Simulation summary

PET-OMAD-S (machine-learned potential) run on InB3Sb4 in Pmm2 (remark: without LO-TO splitting) finished: top zone-centre optical mode = 603 cm-1
GFN1-xTB (tight binding) run on cubic gallium arsenide, [111] axis strained uniaxially by +1% (remark: without LO-TO splitting) finished: top zone-centre optical mode = 212 cm-1; vs experiment: unstrained GaAs (F-43m): highest zone-centre phonon = 269.1 cm⁻¹ (polycrystal, 295 K, micro-Raman)
DFT-PBE run on ordered Mg0.75Zn0.25O in P-43m, No. 215, -1% equibiaxial strain in (001) finished: cell volume per atom = 12.2 Å3/atom
DFT-PBE run on VNbS4 in P-6m2, No. 187 finished: electronic DOS in a window of about ±0.2 eV centered on the Fermi energy = 0.599 states/eV per atom, spin polarization around the Fermi energy = -14.14 %, maximum local spin moment = 0.874 μ_B
revPBE run on Mn3Pt in P63/mmc, No. 194, [1-100] axis strained uniaxially by +3% (remark: doubtful: it includes the strain energy of another functional's geometry) finished: strain energy = -7.808 meV atom⁻¹
DFT-PBE run on CaNi2P2 in I4/mmm, No. 139 finished: theoretical bandgap energy = 0.00 eV
rev-vdW-DF2 run on ordered Sc0.5In0.5N in Cmmm, No. 65 finished: relative energy E_rel (reference: Amm2 ordering) = 5.698 meV atom⁻¹
DFT-PBE run on galaxite (manganese aluminate) finished: maximum local spin moment = 4.363 μ_B; vs experiment: ordered moment = 3.3 μB (spinel, for Mn, neutron diffraction)
MACE-MPA-0 (machine-learned potential) run on SiAs2O7 in P63/m, No. 176 (remark: without LO-TO splitting) finished: top zone-centre optical mode = 987 cm-1
DFT (LDA) run on Mn2Co4SnSb in R-3m, No. 166 (remark: doubtful) finished: electronic DOS in a window of about ±0.2 eV centered on the Fermi energy = 0.492 states/eV per atom, spin polarization around the Fermi energy = 1.14 %
DFT-r2SCAN run on Ti2IrPdSi4 in Pm, No. 6, [010] axis strained uniaxially by +0.75% finished: lattice parameter a = 4.775 Å, b lattice parameter = 3.926 Å, c-axis lattice parameter = 6.301 Å, density = 7.238 g cm⁻³, avg. NN distance r_NN = 2.467 Å, shortest Ir–neighbor distance in the first coordination shell = 2.406 Å
DFT-r2SCAN run on AsNbO4 in P-1, No. 2 finished: density = 4.650 g cm⁻³, avg. NN distance r_NN = 1.811 Å, lattice parameter a = 5.439 Å, b lattice parameter = 7.596 Å, c-axis lattice parameter = 8.229 Å, mean distance between the As site and its first-shell neighbors = 2.430 Å
DFT-HSE06 run on potassium thioantimonate (K3SbS4) in I-43m, No. 217 finished: theoretical lowest direct band-gap energy E_dir = 3.497 eV
DFT-PBE run on AsP, 2D form (remark: doubtful: it includes the strain energy of another functional's geometry) finished: heat of formation = 0.06 eV atom⁻¹
AM05 run on B2 TiCu in Pm-3m finished: electronic DOS in a window of about ±0.2 eV centered on the Fermi energy = 1.750 states/eV per atom, ⟨v_F⟩ = 2.079 10⁵ m/s, spin polarization around the Fermi energy = 1.70 %, maximum local spin moment = 0.189 μ_B
DFT-PBEsol run on NaO3Cl in P21/m, No. 11 finished: heat of formation = -0.77 eV atom⁻¹; vs experiment: NaO3Cl (cubic, P213): formation enthalpy = -365.8 kJ/mol